When CrCoBr<sub>4</sub> (chromium cobalt bromide) (space group Cmmm, orthorhombic) (at 2 gigapascals) is calculated with SevenNet-l3i5 (machine-learned potential), the volume is 24 Å³ per atom.
When intermetallic IrRh<sub>2</sub>Sn (space group I4/mmm, tetragonal) is calculated with GGA-PBEsol, the volume is 15 Å³ per atom.
In the lab, TiO2 (P42/mnm) shows a volume of 10.40 Å³/atom (diffraction). When TiO2 (space group P3221) is calculated with DFT-LDA, the volume is 19 Å³ per atom.
When In<sub>2</sub>AlPAs<sub>2</sub> (space group Imm2, orthorhombic) is calculated with GGA-PBEsol, the volume is 25 Å³ per atom.
Measurements on unstrained GaP (F-43m) find a volume of 20.24 Å³/atom (diffraction). When wurtzite GaP (space group P63mc) (+1.6% biaxial strain in the (10-10) plane) is calculated with SevenNet-0 (machine-learned potential), the volume is 21 Å³ per atom.
We ran PET-OMAD-S+D3(BJ) (machine-learned potential) on lithium oxychloride (space group Pm-3m, cubic) and found that its volume is 11 Å³ per atom.
We ran SevenNet-0 (machine-learned potential) on Cu<sub>2</sub>FeSiTe<sub>4</sub> (space group Fmm2, orthorhombic) ((001)-plane biaxial strain: -1.6%) and found that its volume is 27 Å³ per atom.
When Rb6ClBr5 (space group C2/m) (-1% biaxial strain in the (100) plane) is calculated with r²SCAN, the volume is 34 Å³ per atom.